Computed values

Compound  Symmetry  Case  Theory  Result  observed
NiAs-type AlAs  No. 194  -  r2SCAN  lattice constant a 3.763 Å; lattice constant c 5.895 Å  -
Mn2Ga5  P4/mbm  Mo substituting for Mn, 1 in 12  PBEsol  lattice constant a 8.688 Å; lattice constant c 2.660 Å; mean distance from the doped site to its 12 nearest neighbours 2.674 Å; change in volume per atom 1.330 %  -
Sb3Zr5  No. 193  -  r2SCAN  lattice constant a 8.486 Å; lattice constant c 5.786 Å  a = 8.405, c = 5.764 Å (hexagonal Mn5Si3-type, powder XRD Rietveld refinement)
6H-BaFeO3  -  Ge replacing Fe (Ge_Fe) (site 1 of 2), 1 in every 6 substituted  r2SCAN  lattice constant a 5.643 Å; lattice constant c 13.77 Å; mean distance from the doped site to its 6 nearest neighbours 1.928 Å; change in volume per atom 1.407 %  -
chalcopyrite CdP2Si  -  Pb replacing Cd (Pb_Cd), 1 in every 10 substituted  HSE06  lattice constant a 5.755 Å; lattice constant c 10.42 Å; mean distance from the doped site to its 4 nearest neighbours 2.798 Å; change in volume per atom 1.536 %  -
MoSi2-type AlAu2  -  Co replacing Al (Co_Al), 1 in every 9 substituted  r2SCAN  lattice constant a 3.300 Å; lattice constant c 8.981 Å; mean distance from the doped site to its 14 nearest neighbours 2.923 Å; change in volume per atom -0.444 %  -
Ba2Pt6SiAs  R-3m  -  r2SCAN  lattice constant a 6.709 Å; lattice constant c 16.38 Å; density 12.08 g/cm³; mean distance to the nearest neighbour 2.604 Å; shortest distance between two atoms 2.435 Å  -
HfMo4Sc  No. 216  Ta replacing Mo (Ta_Mo), 1 in every 16 substituted  r2SCAN  lattice constant a 7.573 Å; mean distance from the doped site to its 6 nearest neighbours 2.707 Å; change in volume per atom 0.682 %  -
Lu2Ge2O7  C2/m  -  r2SCAN  lattice constant a 6.878 Å; lattice constant b 9.020 Å; lattice constant c 4.959 Å; density 6.709 g/cm³; mean distance to the nearest neighbour 1.832 Å; β of the conventional cell 102.3 °  -
Sn2TiO4  P42/mbc  As substituting for Ti, 1 in 4  r2SCAN  lattice constant a 8.515 Å; lattice constant c 5.947 Å; mean distance from the doped site to its 6 nearest neighbours 1.928 Å; change in volume per atom -0.027 %  -
Sc5S6  C2/m  Mo substituting for Sc (site 3 of 3), 1 in 15  r2SCAN  lattice constant a 6.348 Å; lattice constant b 11.01 Å; lattice constant c 6.293 Å; mean distance from the doped site to its 6 nearest neighbours 2.571 Å; change in volume per atom -1.094 %  -
ordered AgAlS1.5Te0.5  No. 5  Cl replacing S (Cl_S) (site 1 of 2), 1 in every 12 substituted  r2SCAN  lattice constant a 12.05 Å; lattice constant b 5.831 Å; lattice constant c 6.107 Å; mean distance from the doped site to its 4 nearest neighbours 3.021 Å; change in volume per atom 2.309 %  -
FeMnNiPt  No. 44  -  PBEsol  lattice constant a 3.615 Å; lattice constant b 3.663 Å; lattice constant c 7.294 Å  -
ScHfPtPd  F-43m  -  r2SCAN  lattice constant a 6.599 Å  -
AgAuCaY  No. 216  Zn replacing Au (Zn_Au), 1 in every 8 substituted  r2SCAN  lattice constant a 7.213 Å; mean distance from the doped site to its 8 nearest neighbours 3.145 Å; change in volume per atom 0.248 %  -
B2W3  No. 127  Ga replacing B (Ga_B), 1 in every 12 substituted  r2SCAN  lattice constant a 6.094 Å; lattice constant c 3.176 Å; mean distance from the doped site to its nearest neighbour 2.169 Å; change in volume per atom 2.755 %  -